compound	symmetry	theory	shear modulus [GPa]	E-modulus [GPa]	measured
MoN	Pm-3m	r²SCAN	207	515	MoN (P63mc): shear modulus = 190 GPa (ultrasonic sound velocities)